DFT results

triclinic Sr4HfIr2TaO12 in #2, (112) surface plane by DFT-r2SCAN -> WF 4.53 eV
LiSbO3 in Pnna by r2SCAN+rVV10 -> average volume per atom 10.7 Å^3/atom [experiment: volume = 10.78 Å³/atom (diffraction)]
Sr16HgZr7O32 in P-1 by r2SCAN0 (remark: the magnetic order is undecided) -> magnetization M 0.04 μ_B/atom
chalcopyrite zinc tin nitride by DFT-r2SCAN -> ρ_calc 6.53 g/cm³, formation energy ΔE_cp relative to the most competing phases 8 meV/atom, cohesive energy (E_coh) 3.66 eV/atom
tetragonal La6Sc4Ga3Al2BO24 in #82 by r2SCAN+U ΔSCF, scaled to measurement -> estimated E_abs (Ce³⁺, lowest 4f→5d) 2.05 eV
orthorhombic UReB4 in #47 by DFT-r2SCAN -> maximum local magnetic moment 2.16 Bohr magnetons, saturation magnetisation μ_0M_s 0.00 T, absolute DOS spin polarization at E_F 0.00 %, lowest energy among non-FM spin configurations, referenced to FM -48 meV per magnetic atom
monoclinic Cu2Si2O5 in #13 by r2SCAN+U+rVV10 -> G-modulus 22 GPa, elastic modulus 56 GPa
La8Pd9Se12 in I-42d, (001) surface by DFT-r2SCAN (remark: perhaps lowered by a distortion) -> surface energy 0.68 J m⁻²
rhombohedral Hg6SiAs2S2F6 in #160 by r2SCAN+rVV10 -> ρ_calc 7.75 g/cm³, cohesive energy (E_coh) 3.06 eV/atom
monoclinic La2ScZr4S10 in #12 by DFT-r2SCAN -> compression modulus 92 GPa
LiCuI2 in I-42d by HSE06+D3 -> magnetization M 0.00 μ_B/atom
tetragonal magnesium bismuthate in #87 by DFT-HSE06 -> calculated lowest direct bandgap 2.20 eV [experiment: Bi2MgO6 (P42/mnm): optical gap = 1.61 eV (diffuse reflectance)]
trigonal Bi2Zn2Sb4Te4Se3S4 in #164, neutral zinc vacancy (V_Zn), in the zinc-rich limit by r2SCAN+rVV10 -> E_form 3.07 eV
orthorhombic BaSrNiCu2 in #63, (010) surface plane, spin-restricted by DFT-r2SCAN -> WF 2.12 eV
rhombohedral Bi2Sb2Te7 in #166 by r2SCAN+D4 -> average volume per atom 33.7 Å^3/atom
trigonal C3HB2N2 in #164 by r2SCAN+rVV10 -> average volume per atom 7.4 Å^3/atom
tetragonal Re5B2P in #140, (001) surface plane by DFT-r2SCAN -> surface energy 2.84 J m⁻²
monoclinic Te4S5 in #5 by r2SCAN+rVV10 -> compression modulus 20 GPa
monoclinic Ti4WO11 in #11 by DFT-r2SCAN -> high-frequency dielectric constant ε_∞ (r2SCAN) 5.73
rhombohedral Th4Ge3Bi in #166 by r2SCAN+rVV10 -> compression modulus 89 GPa
Mg16Se13S3 in P63/mmc by DFT-r2SCAN -> compression modulus 68 GPa
rhombohedral NaAlS2 in #166 by r2SCAN+rVV10 -> stabilisation energy of the self-trapped hole relative to the delocalised hole 0.03 eV, position of the hole polaron level relative to the valence band edge 0.72 eV
orthorhombic Co3Si in #63 by DFT-r2SCAN (remark: the magnetic order is undecided) -> maximum local magnetic moment 1.94 Bohr magnetons, saturation magnetisation μ_0M_s 0.95 T, absolute DOS spin polarization at E_F 3 %
orthorhombic Ni4GeO6 in #51 by DFT-HSE06 -> magnetization M 0.00 μ_B/atom
orthorhombic SrAl2Te4 in #70 by DFT-HSE06 -> calculated band gap E_g 2.48 eV
rhombohedral copper(III) oxide in #167 by DFT-HSE06 -> magnetization M 0.00 μ_B/atom
cubic MnCoPdSn in #216 by DFT-r2SCAN -> ρ_calc 9.26 g/cm³, formation energy ΔE_cp relative to the most competing phases 46 meV/atom, cohesive energy (E_coh) 4.13 eV/atom, DOS at the Fermi level 0.24 per eV per atom
tetragonal Cu2ZnGeO4 in #122 by DFT-HSE06 -> calculated band gap E_g 2.06 eV
monoclinic Tl2CuAsO4 in #4 by DFT-r2SCAN -> ρ_calc 7.18 g/cm³, formation energy ΔE_cp relative to the most competing phases 29 meV/atom, cohesive energy (E_coh) 3.85 eV/atom
YGe3 in Cmcm, (101) surface by DFT (LDA) -> surface energy 1.20 J m⁻²
tetragonal Y4HfN5 in #79 by DFT-r2SCAN -> magnetization M 0.00 μ_B/atom
orthorhombic NaTa12Nb4W5TeSe in #38 by DFT-r2SCAN -> ρ_calc 14.07 g/cm³, formation energy ΔE_cp relative to the most competing phases 59 meV/atom, cohesive energy (E_coh) 7.12 eV/atom, DOS at the Fermi level 0.82 per eV per atom